Calculated properties

crystal & symmetry & case & functional & remark & result & measured \\
\hline
MgIn2GeO6 & P-6m2 & - & r2SCAN meta-GGA & - & formation energy per atom -1.9 eV/atom & - \\
AgBiPCl & - & sheet, +2% biaxial strain in its plane & DFT (PBEsol) & without LO-TO splitting & highest Γ-point phonon frequency 303 cm-1 & - \\
TiMoCo2 & Fm-3m & - & PET-OMat-S (machine-learned potential) & - & softest optical mode frequency at q = 0 (negative if unstable) 166.7 cm-1 & - \\
MoP & Fm-3m & - & DFT (PBEsol) & - & D(E) averaged from about 0.2 eV below to about 0.2 eV above E_F 1.204 states/eV per atom; mean carrier speed at the Fermi energy 3.832 10⁵ m/s; total energy with respect to the WC structure type 693.1 meV/atom & - \\
tetragonal PbTiO3 & P4mm & -1.5% biaxial strain in the (100) plane & DFT (PBEsol) & - & softest optical mode frequency at q = 0 (negative if unstable) 77.22 cm-1 & - \\
SrTiO3 & Pm-3m & lattice parameters set to SrMnO3 values & RPBE & - & Voigt–Reuss–Hill shear modulus 127.7 GPa; Young's modulus (Voigt–Reuss–Hill average) 318.3 GPa; elastic constant C11 383.8 GPa; elastic constant C12 121.5 GPa; elastic constant C44 125.5 GPa & unstrained SrTiO3 (Pm-3m): Young's modulus 285 GPa, C11 318.1 GPa (single crystal, 293 K, ultrasonic); unstrained SrTiO3 (cubic perovskite, Pm-3m): shear modulus 117 GPa; unstrained SrTiO3 (cubic, Pm-3m): C12 102.5 GPa (single crystal), C44 123.6 GPa (single crystal) \\
MgZn2-type W2Ni3Si & - & -1.5% [0001] uniaxial strain, lateral dimensions fixed & SevenNet-l3i5 (machine-learned potential) & - & ΔE vs. the undeformed cell 3.705 meV/atom; applied uniaxial stress (σ > 0 for tension) -6.590 GPa & - \\
Co2PdNi & R-3m & -2% isotropic strain within the (0001) plane & DFT (PBEsol) & - & cell length a 2.503 angstrom; lattice parameter c 50.02 angstrom; calculated density 10.39 g/cc; mean NN distance 2.452 angstrom; shortest Pd–neighbor distance in the first coordination shell 2.503 angstrom; longest Pd bond length in the first coordination shell 2.840 angstrom & - \\
ZrO2 & P4_2/nmc & under 7.5 GPa & DFT (PBEsol) & - & ΔV/V_0 -3.558 % & - \\
HfTiN & Cmmm & -2.4% uniaxial strain along [010] & rev-vdW-DF2 & - & D(E) averaged from about 0.2 eV below to about 0.2 eV above E_F 0.442 states/eV per atom & - \\
TaNbVN3 & P3m1 & - & PET-OMAD-S (machine-learned potential) & - & incompressibility 310 GPa & - \\
HfCrN2 & P-6 & - & SevenNet-l3i5 (machine-learned potential) & - & softest optical mode frequency at q = 0 (negative if unstable) 101.4 cm-1 & - \\
Hf2Pt2S7Se & Cm & - & PBE0 & - & calculated energy gap 2.1 eV & - \\
HfZrS2Se2 & P-3m1 & +2% isotropic strain within the (0001) plane & PBE+D3(BJ) & - & softest optical mode frequency at q = 0 (negative if unstable) 26.23 cm-1 & - \\
NaYVO4 & Pbcm & - & r2SCAN meta-GGA & - & largest single-site spin moment (m_max) 0.950 μ_B & - \\
Ge2Sb2Te5 & Cm & - & rSCAN & doubtful: it includes the strain energy of another functional's geometry & formation energy per atom 0.0 eV/atom & Ge2Sb2Te5 (layered tetradymite-like, P-3m1): formation enthalpy -96.16 kJ/mol (298 K, silver-saturated, extrapolated from 455-505 K, EMF of galvanic cells) \\
B1 ScAs & - & - & DFT-LDA & - & D(E) averaged from about 0.2 eV below to about 0.2 eV above E_F 0.138 states/eV per atom & - \\
BaPbSn2O6 & P4/mmm & - & DFT (PBEsol) & - & cell length a 4.107 angstrom; lattice parameter c 8.204 angstrom; calculated density 8.136 g/cc; mean NN distance 2.216 angstrom; shortest Pb–neighbor distance in the first coordination shell 2.885 angstrom; longest Pb bond length in the first coordination shell 2.904 angstrom & - \\
Ge8Si7C & Cm & - & PET-OMat-S (machine-learned potential) & - & atomic volume 20 Å³/atom & - \\
W3Mo5 & Cmm2 & +1.2% uniaxial strain parallel to [100] & PET-OMat-S (machine-learned potential) & - & ΔE vs. the undeformed cell 2.595 meV/atom; applied uniaxial stress (σ > 0 for tension) 4.325 GPa & - \\
tiemannite (HgSe) & - & - & SevenNet-0+D3(BJ) (machine-learned potential) & - & Voigt–Reuss–Hill shear modulus 7.65 GPa; Young's modulus (Voigt–Reuss–Hill average) 21.79 GPa; elastic constant C11 53.44 GPa; elastic constant C12 45.39 GPa; elastic constant C44 11.73 GPa; isotropic Poisson ratio (VRH) 0.424 & shear modulus 14.8 GPa (isotropic average of measured elastic constants), C11 61 GPa (cubic), C12 44 GPa (cubic), C44 22.01 GPa (300 K, 10 MHz ultrasonic pulse-echo), Poisson's ratio 0.361 (isotropic average of measured elastic constants) \\
CdZnTe2 & P3m1 & -0.75% uniaxial strain parallel to [11-20] & PET-MAD-S 1.6 (machine-learned potential) & without LO-TO splitting & highest Γ-point phonon frequency 175 cm-1 & - \\
B3N2As & Cm & on the lattice of B3N2P & rev-vdW-DF2 & doubtful & calculated energy gap 0.4 eV & - \\
Nb3TaN4 & Pm-3m & - & MACE-MPA-0 (machine-learned potential) & - & formation energy per atom -0.9 eV/atom & - \\